First-principles data

With r2SCAN, we obtain for Tl2Ba2O5 in Pnma a ρ of 7.67 g cm⁻³, a decomposition energy (negative if stable) of -21 meV atom⁻¹ and a cohesive energy of 4.26 eV per atom. With r2SCAN+rVV10, we obtain for LaMg3Sb3 in R-3 a ΔH_f of -0.8 eV per atom. Calculations on Ti2Co3Si in P6_3/mmc with r2SCAN yield a largest local moment of 0.09 Bohr magnetons, a μ_0M of 0.02 T, an abs(P(E_F)) of 10 % and an energetic preference for ferromagnetism over the lowest-lying alternative ordering of 0.0 meV per magnetic atom. Experiment gives CrSe (P63/mmc) a volume of 17.69 Å³/atom (diffraction). With r2SCAN, we obtain for CrSe (chromium(II) selenide) in P4_2/mmc a mean atomic volume of 24 Å³ per atom. With r2SCAN, we obtain for LiPd2AlO6 in C2/m a magnetization M of 0.0 μB/atom. Calculations on Al(N3)3 in R32 with r2SCAN yield an ε_elec from r2SCAN of 2.83. With r2SCAN+rVV10, we obtain for Li3PS4 (lithium thiophosphate) in P6_3mc a magnetization M of 0.0 μB/atom. Calculations on Cs3Co2Fe2O8 in P2 with r2SCAN+U yield a mean atomic volume of 19 Å³ per atom. With PBE, we obtain for CoGe (cobalt monogermanide) in P6/mmm a ΔH_f of -0.2 eV per atom. With r2SCAN, we obtain for Cs2SnI2Cl2 in I4/mmm a mean atomic volume of 43 Å³ per atom. Calculations on Sc6FePb2 in P-62m with PBEsol yield a ρ of 6.25 g cm⁻³ and a total DOS at the Fermi energy of 1.00 per eV per atom. Calculations on ZrSnCl6 in P-31c (gap: HSE06, wavelength: 589, thickness: 500) with r2SCAN with independent particles and HSE06's gap yield a polarization anisotropy of the absorption onset of 0.08 eV, a linear absorption coefficient at a wavelength of 589 nm of 0.00 per μm, an ε_∞ (IPA) of 3.82 and an Abbe number of 11.8.